Zn4O2NF (No. 63) by HSE06 -> computed minimum direct energy gap 2.28 eV
LiMnC (P4/nmm) by PBEsol -> cell volume per atom 10 Å³/atom
TiWSn2 (No. 139) by r2SCAN -> net magnetization 0.0 μ_B/atom
Ni3Pt2Cu3 (No. 166) by r2SCAN -> computed electronic band gap 0.0 eV
V2Mo2C3 (C2/m), (201) surface by r2SCAN -> surface energy 2.3 J m-2
BaMnO2 (Pna21) by r2SCAN -> largest altermagnetic splitting between spin-up and spin-down bands 0.08 eV, average AM spin splitting 0.010 eV, E(lowest non-altermagnetic order) − E(lowest altermagnetic order) 27.2 meV per magnetic atom
Mn2IrAl (No. 1) by r2SCAN -> max. atomic moment 3.87 μB, μ0M 0.00 T, magnitude of the spin polarization at the Fermi level 0.00 %, energy advantage of parallel spin alignment over the best alternative arrangement -147 meV per magnetic atom
SrZrO3 (No. 167), (10-14) surface by r2SCAN -> surface energy 1.3 J m-2
Ga2Sn2O7(N2O) (No. 4) by r²SCAN+rVV10 -> cell volume per atom 12 Å³/atom
Ni6CoMn8O23F (No. 1) by r2SCAN -> max. atomic moment 2.41 μB, μ0M 0.19 T, energy advantage of parallel spin alignment over the best alternative arrangement -95 meV per magnetic atom
K3Hg(NO2)4(NO3) (Pnma) by HSE06 -> computed electronic band gap 4.2 eV
Ga2B3 (P-3) by r2SCAN -> net magnetization 0.0 μ_B/atom
Ba4CuO4 (No. 129) by r2SCAN -> cell volume per atom 21 Å³/atom
MnAu2 (No. 63) by r²SCAN+rVV10 -> cell volume per atom 17 Å³/atom
LaSc2N3 (No. 143) by r2SCAN -> D_calc 5.34 g/cc, decomposition energy (negative if stable) 86 meV atom⁻¹, cohesive energy 6.27 eV per atom
Pt (Fm-3m) by r2SCAN -> cell volume per atom 15 Å³/atom; vs lab value: volume 15.09 Å³/atom (diffraction)
CuIrO2 (No. 187) by r2SCAN -> ΔEf -0.5 eV per atom
brownmillerite-type Ca2Al2O5, (110) surface by r2SCAN -> surface energy 1.5 J m-2
InSn3Sb (No. 74) by r²SCAN+rVV10 -> shear modulus 20 GPa, E 52 GPa
Ti17MnO3 (No. 160) by r2SCAN -> net magnetization 0.0 μ_B/atom
CrMnAsF (No. 129) by r²SCAN+rVV10 -> max. atomic moment 4.34 μB, energy advantage of parallel spin alignment over the best alternative arrangement -153 meV per magnetic atom
AlHfVO6 (No. 11) by r2SCAN -> ΔEf -3.1 eV per atom
Ni10O9(OH)2 (No. 164) by r²SCAN+U+rVV10 -> cell volume per atom 9 Å³/atom
GaSi3N5 (No. 194) by r2SCAN -> D_calc 3.61 g/cc, decomposition energy (negative if stable) 331 meV atom⁻¹, cohesive energy 5.34 eV per atom